Computed values

In experiments on CdTe (F-43m), the bulk modulus is 42 GPa (zincblende, powder, high-pressure XRD). cadmium telluride was studied in PET-OMAD-S (machine-learned potential), where its B0 equals 41 GPa.

ordered Ba0.5Sr0.5HfO3 (P4/mmm) was studied in r²SCAN, where its B0 equals 178 GPa.

As measured, Sn (Fd-3m) has a bulk modulus of 43 GPa (diamond cubic (alpha)). Within PET-OMat-S (machine-learned potential), α-Sn (Fd-3m) is found to have a B0 of 34 GPa.

TaVN2 (P-6) was studied in SevenNet-0 (machine-learned potential), where its B0 equals 266 GPa.

Within PET-OMAD-S (machine-learned potential), W6PtAl (Pm-3) is found to have a B0 of 276 GPa.

Within r²SCAN, CuPt-ordered In0.5Ga0.5Sb (R3m) is found to have a B0 of 47 GPa.

LiAgIn2Se4 (I-4) was studied in PBE+D3, where its B0 equals 42 GPa.

Within GFN1-xTB (tight binding), B7N2P3As2 (Imm2) is found to have a B0 of 188 GPa.